Simulation summary

Crystal; Space group; System; Functional; Result; experimental value
chalcopyrite zinc tin diarsenide; -; Cd-for-Sn substitution (CdSn), 1 in every 10 substituted; r²SCAN; "lattice constant a 5.859 Å; lattice constant c 11.73 Å; mean distance from the doped site to its 4 nearest neighbours 2.622 Å; change in volume per atom -0.380 %"; -
trigonal Pt2Ge; P31m; Cd-for-Pt substitution (CdPt) (10-fold site), 1 in every 18 substituted; r²SCAN; "lattice constant a 6.870 Å; lattice constant c 3.530 Å; mean distance from the doped site to its 10 nearest neighbours 2.809 Å; change in volume per atom 3.009 %"; -
chalcopyrite cadmium germanium diarsenide; -; In-for-Cd substitution (InCd), 1 in every 10 substituted; r²SCAN; "lattice constant a 5.984 Å; lattice constant c 11.39 Å; mean distance from the doped site to its 4 nearest neighbours 2.667 Å; change in volume per atom 0.977 %"; -
rhombohedral SnSb2Te4; R-3m; Cr-for-Sb substitution (CrSb), 1 in every 8 substituted; r2SCAN+rVV10; "lattice constant a 4.301 Å; lattice constant c 41.96 Å; mean distance from the doped site to its 6 nearest neighbours 2.840 Å; change in volume per atom -1.762 %"; -
orthorhombic Ga2AlN2P; Imm2; -; HSE; "lattice constant a 3.388 Å; lattice constant b 10.13 Å; lattice constant c 4.789 Å"; -
hexagonal ZrPtSi; P63mc; -; r²SCAN; "lattice constant a 4.218 Å; lattice constant c 6.694 Å"; -
monoclinic Bi5SbS4Te5; Cm; -; r2SCAN+D3(BJ); "lattice constant a 20.39 Å; lattice constant b 4.212 Å; lattice constant c 13.77 Å; density 6.932 g/cm³; mean distance to the nearest neighbour 2.860 Å; β of the conventional cell 128.5 °"; -
monoclinic Pt2Cu3Al4; P2/m; -; r²SCAN; "lattice constant a 5.075 Å; lattice constant b 4.065 Å; lattice constant c 6.812 Å"; -
hexagonal Zr3Pt2PdZn3; P-62m; -; r²SCAN; "lattice constant a 7.179 Å; lattice constant c 3.495 Å; density 10.29 g/cm³; mean distance to the nearest neighbour 2.674 Å; shortest distance between two atoms 2.578 Å"; -
orthorhombic La2Cu4AlSn3; C222; Ga-for-Sn substitution (GaSn) (4-fold site), 1 in every 9 substituted; r²SCAN; "lattice constant a 6.207 Å; lattice constant b 6.204 Å; lattice constant c 10.60 Å; mean distance from the doped site to its 4 nearest neighbours 2.475 Å; change in volume per atom -1.180 %"; -
ZrTiSi4; P-1; -; r²SCAN; "lattice constant a 5.116 Å; lattice constant b 5.122 Å; lattice constant c 7.365 Å; density 4.464 g/cm³; mean distance to the nearest neighbour 2.508 Å; shortest distance between two atoms 2.383 Å"; -
orthorhombic ordered Mg0.125Cd0.375Hg0.5Te; Pmm2; -; r²SCAN; "lattice constant a 4.645 Å; lattice constant b 4.645 Å; lattice constant c 26.09 Å"; -
tetragonal V5Se4; I4/m; Pt-for-vanadium substitution (Pt_V) (12-fold site), 1 in every 15 substituted; GGA-PBEsol; "lattice constant a 9.295 Å; lattice constant c 3.220 Å; mean distance from the doped site to its 12 nearest neighbours 2.715 Å; change in volume per atom 0.833 %"; -
WAl12; Im-3; Ti substituting for W, 1 in 4; r²SCAN; "lattice constant a 7.552 Å; mean distance from the doped site to its 12 nearest neighbours 2.725 Å; change in volume per atom 0.525 %"; -
rhombohedral Sr2CuO2At; R-3m; -; r²SCAN; "lattice constant a 4.129 Å; lattice constant c 30.05 Å"; -
rhombohedral KAlC2O6; R-3; N-for-O substitution (NO), 4.17% N-doped; HSE; "lattice constant a 4.710 Å; lattice constant c 18.11 Å; mean distance from the doped site to its nearest neighbour 1.307 Å; change in volume per atom 0.774 %"; -
MgScCu2; Fm-3m; Cd substituting for Mg, 1 in 8; r²SCAN; "lattice constant a 6.347 Å; mean distance from the doped site to its 8 nearest neighbours 2.776 Å; change in volume per atom -0.022 %"; -
monoclinic BaAgBiSe3; P21/m; -; r²SCAN; "lattice constant a 8.824 Å; lattice constant b 4.323 Å; lattice constant c 9.528 Å"; -
orthorhombic BaDy2NiO5; Immm; -; GGA-PBEsol; "lattice constant a 3.710 Å; lattice constant b 5.702 Å; lattice constant c 11.24 Å; density 8.397 g/cm³; mean distance to the nearest neighbour 2.181 Å; shortest distance between two atoms 1.855 Å"; a = 3.773, b = 5.777, c = 11.352 Å (diffraction, on the paper's own axes)
monoclinic HfCu8In3; Cm; Zn-for-In substitution (ZnIn) (next to 12 Cu, 3 Hf and 1 In), 1 in every 9 substituted; r²SCAN; "lattice constant a 8.565 Å; lattice constant b 4.944 Å; lattice constant c 8.618 Å; mean distance from the doped site to its 16 nearest neighbours 2.892 Å; change in volume per atom -1.093 %"; -
Fe4Co3Ni9; R-3m; -; GGA-PBEsol; "lattice constant a 4.925 Å; lattice constant c 24.18 Å"; -
trigonal Cu2Al3; P-3m1; Be-for-Cu substitution (BeCu), 1 in every 12 substituted; r²SCAN; "lattice constant a 4.089 Å; lattice constant c 5.000 Å; mean distance from the doped site to its 11 nearest neighbours 2.593 Å; change in volume per atom -0.467 %"; -
LaPtSbO6; P312; -; HSE; "lattice constant a 5.254 Å; lattice constant c 5.204 Å; density 7.364 g/cm³; mean distance to the nearest neighbour 2.041 Å; shortest distance between two atoms 1.990 Å"; -
orthorhombic Cu2CdSiSe4; Pmn21; Bi-for-Cd substitution (BiCd), 1 in every 4 substituted; r²SCAN; "lattice constant a 8.138 Å; lattice constant b 6.791 Å; lattice constant c 6.609 Å; mean distance from the doped site to its 4 nearest neighbours 2.946 Å; change in volume per atom 1.855 %"; -